{"formula": "Lu2ZrO5", "sg": "Cmc21", "case": "gap: HSE06, wavelength: 589, thickness: 500", "xc": "r²SCAN with independent particles and HSE06's gap, at 589 nm", "real part of the refractive index at 589 nm (provided the direct gap exceeds the photon energy)": 1.91, "birefringence at 589 nm (if below the direct band gap)": 0.046}
{"formula": "KSb2Se4", "sg": "#2", "xc": "phonons at Γ and the response to a field (r²SCAN+rVV10)", "ε_s (AMSET input)": 22.9, "effective polar-mode energy E_po [meV]": 18}
{"formula": "HfSnO4", "sg": "#13", "xc": "r²SCAN", "compression modulus [GPa]": 199}
{"formula": "PON", "sg": "P41", "xc": "r²SCAN, at 300 K with vibrations", "V(300 K) from r2SCAN with phonon contributions [Å^3/atom]": 12.41}
{"formula": "MgNiGe", "sg": "#129", "xc": "GGA-PBEsol", "G [GPa]": 37, "modulus of elasticity in tension [GPa]": 97}
{"formula": "MgHfTeO6", "sg": "#149", "xc": "HSE", "calculated E_g (direct) [eV]": 5.28, "density [g/cm³]": 6.99, "E_compound − E_competing phases [meV atom⁻¹]": 13}
{"formula": "Ba2FeSbS5", "sg": "Pnma", "xc": "HSE", "calculated E_g (direct) [eV]": 2.30, "measured": "band gap 0.95 eV (orthorhombic Pnma, powder, UV-vis-NIR absorption)"}
{"formula": "Li5Be2Si2", "sg": "#164", "xc": "r²SCAN", "compression modulus [GPa]": 54}
{"formula": "TmAgSe2", "sg": "#164", "case": "carriers: holes", "xc": "full matrix elements in PBEsol, on HSE06's bands", "μ_p (full-matrix-element calculation) [cm²/(V s)]": 51}
{"formula": "Y2W3O12", "sg": "#60", "xc": "r²SCAN0", "calculated bandgap [eV]": 6.99}
{"formula": "V4BP3", "sg": "#194", "xc": "r²SCAN", "E_compound − E_competing phases [meV atom⁻¹]": 98, "density of states at the Fermi energy [per eV per atom]": 0.53}
{"formula": "BaTeF6", "sg": "P212121", "xc": "r²SCAN", "calculated bandgap [eV]": 5.19}
{"formula": "CsTaN2", "sg": "#122", "xc": "r²SCAN", "total magnetic moment per atom [μ_B/atom]": 0.00}
{"formula": "Sc2S3", "sg": "#12", "xc": "HSE", "calculated E_g (direct) [eV]": 1.78, "measured": "Sc2S3 (Fddd): band gap 2.8 eV"}
{"formula": "Ag2Al2Te3S", "sg": "C2", "xc": "r²SCAN+rVV10", "calculated bandgap [eV]": 1.70}
{"formula": "Ta3N", "sg": "R-3c", "case": "(10-10) surface", "xc": "r²SCAN", "E_vac − E_F [eV]": 3.72}
{"formula": "AlMoO4", "sg": "#65", "xc": "r²SCAN+U", "calculated E_g (direct) [eV]": 1.74}
{"formula": "ScTeS (011) surface", "sg": "#2", "xc": "r²SCAN", "VBM depth below vacuum [eV]": 5.60}
{"formula": "NiPd4O5", "sg": "#84", "case": "temperature: 300", "xc": "Boltzmann equation in PET-OMat, on a structure that the potential relaxed and DFT didn't", "remark": "without scattering by spins", "κ_L along b at 300 K (BTE, MLIP) [W/(m K)]": 39.57, "κ_L along c at 300 K (MLIP-BTE) [W/(m K)]": 46.75}
{"formula": "TaNb2VIr4Ge4", "sg": "#6", "xc": "r²SCAN", "maximum local moment m_max [μ_B]": 1.82, "J_s [T]": 0.09, "absolute value of the spin polarization at E_F [%]": 8, "energy advantage of parallel spin alignment over the best alternative arrangement [meV per magnetic atom]": 7}
{"formula": "Ru2B", "sg": "#194", "case": "spin-orbit: if heavy", "xc": "anisotropic Eliashberg theory in r²SCAN", "superconducting transition temperature from anisotropic Eliashberg theory in r2SCAN, including any correction for spin-orbit coupling [K]": 0.0}
{"formula": "LaOSe", "sg": "#64", "xc": "r²SCAN", "compression modulus [GPa]": 88}
{"formula": "Y2S3", "sg": "Pnma", "xc": "r²SCAN+rVV10", "ΔH_f [eV/atom]": -2.43, "measured": "Y2S3 (P21/m): formation enthalpy -1180 kJ/mol (298 K)"}
{"formula": "Sn7GeO16", "sg": "#71", "xc": "HSE", "calculated bandgap [eV]": 2.93}